{"formula": "wurtzite AlAs", "sg": "P63mc", "xc": "MACE-MPA-0 (machine-learned potential)", "remark": "without LO-TO splitting", "highest-frequency Γ mode without LO–TO splitting [cm^-1]": 327, "experiment": "AlAs (zinc blende, F-43m): highest zone-centre phonon 363 cm⁻¹ (Raman)"}
{"formula": "GeSnO3", "sg": "Pm-3m", "xc": "DFT-PBE", "Hill shear modulus [GPa]": 71.74, "polycrystalline Young's modulus (Hill) [GPa]": 186.0, "second-order elastic constant C11 [GPa]": 284.6, "second-order elastic constant C12 [GPa]": 86.28, "second-order elastic constant C44 [GPa]": 57.64}
{"formula": "VNbO4", "sg": "Pc", "xc": "DFT-PBE", "net spin moment [μB per atom]": 0.33}
{"formula": "scheelite-type ZrSiO4", "case": "biaxial ε∥ = -1%, (100) plane", "xc": "DFT-r2SCAN", "remark": "doubtful", "average electron effective mass [m_e]": 3.80}
{"formula": "ScAlN2", "sg": "P4/mmm", "case": "-0.8% biaxial strain in the (110) plane", "xc": "DFT-r2SCAN", "mh* (harmonic average over directions) [m_e]": 0.324, "total energy per atom referenced to zero strain [meV atom⁻¹]": 2.084, "average in-plane stress (σxx + σyy)/2 (tensile > 0) [GPa]": -3.955}
{"formula": "wurtzite ZnSe", "sg": "P63mc", "xc": "DFT-PBE", "mass density [g/cm3]": 5.073, "average nearest-neighbor distance ⟨dNN⟩ [Å]": 2.483, "unit cell dimension a [Å]": 4.050, "lattice constant c [Å]": 6.652, "mean distance d_avg of the 4 nearest atoms from the Se site [Å]": 2.485, "experiment": "density 5.26 g/cm³ (wurtzite, 300 K), a = 3.98, c = 6.53 Å (wurtzite)"}
{"formula": "C4 Hf1 Si3", "sg": "P3m1", "xc": "GFN1-xTB (tight binding)", "bulk modulus K [GPa]": 162}
{"formula": "CeAlGe (cerium aluminum germanide)", "sg": "I41md", "case": "-1.5% axial strain in the [100] direction", "xc": "DFT-PBEsol", "DOS near EF (about ±0.2 eV) [states/eV per atom]": 2.139, "spin polarization near the Fermi level [%]": 75.86, "highest spin magnetic moment among all atomic sites [μB]": 0.685, "total energy per atom referenced to zero strain [meV atom⁻¹]": 1.241, "axial stress under uniaxial loading (tensile positive) [GPa]": -1.225}